SiSe2 in Pa-3 was studied in r2SCAN+D3(BJ), where its volume equals 19.1 Å³ per atom. As measured, SiSe2 (Ibam) has a volume of 28.25 Å³/atom (diffraction).